Computed values

GGA-PBEsol run on Sn2InAuNi8 (P3m1) finished: average DOS within approximately ±0.4 eV of the Fermi level = 0.890 states/eV per atom
MS-B86bl run on MnIr3O8 (R-3m), -1% uniaxial strain along [11-20] finished: average DOS within approximately ±0.4 eV of the Fermi level = 0.648 states/eV per atom, spin polarization P close to the Fermi level = 4.94 %, largest local magnetic moment (spin contribution) = 3.008 Bohr magnetons
r2SCAN+rVV10 run on CrW4NbTiTa (Cm) finished: average DOS within approximately ±0.4 eV of the Fermi level = 0.836 states/eV per atom
r2SCAN+D3(BJ) run on Sb2As2Te3 (Pm), at p = 1.5 GPa (remark: doubtful: the k-mesh, or the interpolation on it, may be too coarse) finished: average DOS within approximately ±0.4 eV of the Fermi level = 0.163 states/eV per atom
rVV10+SOC run on CoMnO4 (P21) (remark: doubtful) finished: average DOS within approximately ±0.4 eV of the Fermi level = 0.513 states/eV per atom, largest local magnetic moment (spin contribution) = 2.668 Bohr magnetons, magnitude of the largest atomic orbital magnetic moment = 0.023 Bohr magnetons
r²SCAN run on ReU3O12 (Im-3m) (remark: doubtful) finished: average DOS within approximately ±0.4 eV of the Fermi level = 0.584 states/eV per atom
r²SCAN run on Ru2PdNiSiGe3 (P1), P1 order with 17% unlike pairs finished: average DOS within approximately ±0.4 eV of the Fermi level = 0.323 states/eV per atom
optPBE-vdW run on Al5CoRh2W2 (P-1), P-1-type ordering finished: average DOS within approximately ±0.4 eV of the Fermi level = 0.447 states/eV per atom
N12-SX run on Al12PtNi (P-1) finished: average DOS within approximately ±0.4 eV of the Fermi level = 0.270 states/eV per atom
GGA-PBEsol run on Ni3GeSe4 (Pmm2) finished: average DOS within approximately ±0.4 eV of the Fermi level = 0.758 states/eV per atom, configurational energy (I-42m ordering taken as zero) = 23.77 meV per atom
DFT-LDA run on spinel Cr2CuSe4, -2.25% axial strain in the [111] direction finished: average DOS within approximately ±0.4 eV of the Fermi level = 0.349 states/eV per atom, spin polarization P close to the Fermi level = 68.08 %, largest local magnetic moment (spin contribution) = 3.060 Bohr magnetons [experimental value: unstrained Cr2CuSe4 (Fd-3m): ordered moment = 2.64 μB (single crystal, for Cr, polarized neutron diffraction)]
DFT-LDA run on RuY6O12 (R-3) finished: average DOS within approximately ±0.4 eV of the Fermi level = 0.249 states/eV per atom, spin polarization P close to the Fermi level = 76.54 %, largest local magnetic moment (spin contribution) = 0.994 Bohr magnetons
r²SCAN run on Zn4N2Se (Cmcm) finished: average DOS within approximately ±0.4 eV of the Fermi level = 0.045 states/eV per atom
r²SCAN run on In3Al3P2N3Sb (Pmm2), (100)-plane biaxial strain: +0.5% finished: average DOS within approximately ±0.4 eV of the Fermi level = 0.221 states/eV per atom, energy relative to the unstrained structure = 0.409 meV per atom, mean in-plane stress (negative in compression) = 0.719 GPa
GGA-PBEsol run on CsUCuSe3 (Cmcm), +1.5% biaxial strain in the (100) plane, other dimensions held finished: average DOS within approximately ±0.4 eV of the Fermi level = 1.009 states/eV per atom, spin polarization P close to the Fermi level = 98.60 %, largest local magnetic moment (spin contribution) = 1.904 Bohr magnetons, energy relative to the unstrained structure = 3.069 meV per atom, mean in-plane stress (negative in compression) = 1.151 GPa
HSE run on MnFeCo2Pt6 (P21/m) (remark: not the ground state) finished: average DOS within approximately ±0.4 eV of the Fermi level = 0.352 states/eV per atom, spin polarization P close to the Fermi level = -13.31 %, largest local magnetic moment (spin contribution) = 4.268 Bohr magnetons